formula & space group & system & functional & remark & volume [Å³/atom] & measured \\
\hline
wurtzite indium mononitride & No. 186 & -1.5% (10-10) biaxial strain & r2SCAN & - & 15.4 & unstrained InN (P63mc): volume = 15.39 Å³/atom (diffraction) \\
AuCuSn2 & No. 164 & +0.8% (0001) biaxial strain & PBE & - & 21.7 & - \\
AlGaIn2O6 & No. 146 & - & MACE-MPA-0 (machine-learned potential) & - & 11.2 & - \\
Ge2Si3C3Sn2 & R3m & - & PBE & - & 17.2 & - \\
O6Sr2TiZr & No. 124 & +1% (001) biaxial strain & optB88-vdW & - & 13.4 & - \\
Cl8ScTa & No. 3 & - & PBE+D3(BJ) & - & 26.3 & - \\
wurtzite cadmium monosulfide & - & -1.6% (0001) biaxial strain & Stillinger-Weber (force field) & - & 24.2 & unstrained CdS (P63mc): volume = 25.12 Å³/atom (diffraction) \\
Al3GaN4 & No. 156 & - & PET-OMAD-S+D3(BJ) (machine-learned potential) & - & 10.5 & - \\
Cd3SSeTe & No. 1 & Cm ordering, 71% unlike pairs & PBEsol & - & 28.8 & - \\
LiSi2 & No. 164 & - & MACE-MPA-0 (machine-learned potential) & - & 18.9 & - \\
manganese distannide & No. 140 & - & CHGNet 0.3.0 (machine-learned potential) & - & 19.8 & volume = 20.13 Å³/atom (diffraction) \\
Fe2InO4 & No. 166 & - & PBEsol & - & 11.8 & - \\
AuLiO & No. 70 & - & PBE & - & 13.3 & - \\
AuITe2 & No. 51 & - & r2SCAN & - & 31.9 & volume = 30.24 Å³/atom (diffraction) \\
LiPdPt3 & No. 10 & - & PBEsol & - & 14.3 & - \\
cubic LaFeO3 & Pm-3m & at 2.5 GPa & PBEsol+U & doubtful & 11.7 & LaFeO3 (Pnma) at ambient pressure: volume = 12.10 Å³/atom (50 K, diffraction) \\
AgSeTe2 & No. 139 & uniaxial strain ε = -1.5% along [001] & PBEsol & - & 24.7 & - \\
CrS4V & No. 187 & +1.5% (0001) biaxial strain & LDA & doubtful & 15.6 & - \\
BrClN2Th2 & No. 11 & - & MACE-MPA-0 (machine-learned potential) & - & 20.7 & - \\
CsCl-type MgPd & Pm-3m & - & PET-MAD-S 1.6 (machine-learned potential) & - & 15.7 & volume = 15.78 Å³/atom (diffraction) \\
I6LiNaO16 & No. 81 & +0.8% (100) biaxial strain & PBE & doubtful: the cell may not be fully relaxed & 16.6 & - \\
CoNb2O8V & No. 35 & - & PBE+U & - & 11.5 & - \\
Pb4SnSeTe4 & Imm2 & +2.4% uniaxial strain along [001] & PBE & - & 34.4 & - \\
Ru2GeSi & P21 & - & PBEsol & - & 13.5 & - \\
SnSb & P4/mmm & - & PBE & - & 29.7 & SnSb (Fm-3m): volume = 28.79 Å³/atom (diffraction) \\
Ni2GaAl & P4/mmm & +1% biaxial strain in the (110) plane & LDA & - & 11.5 & - \\
Ge2SbScTe2 & No. 99 & -0.5% (001) biaxial strain & PET-MAD-S 1.6 (machine-learned potential) & - & 24.0 & - \\
NbSSe & No. 160 & - & PBE+D3(BJ) & - & 19.6 & - \\
AlLa2O6Y & No. 156 & - & SevenNet-l3i5 (machine-learned potential) & - & 14.5 & - \\
O6PbSn2Sr & No. 121 & uniaxial strain ε = +1% along [001] & MACE-MPA-0 (machine-learned potential) & - & 13.9 & - \\
barium zinc oxide & No. 152 & +1.5% (0001) biaxial strain & PBE & - & 17.8 & unstrained BaZnO2 (P3121): volume = 16.84 Å³/atom (diffraction) \\
Al3Ga2InN6 & No. 156 & -2.4% (10-10) biaxial strain & r2SCAN & - & 11.2 & - \\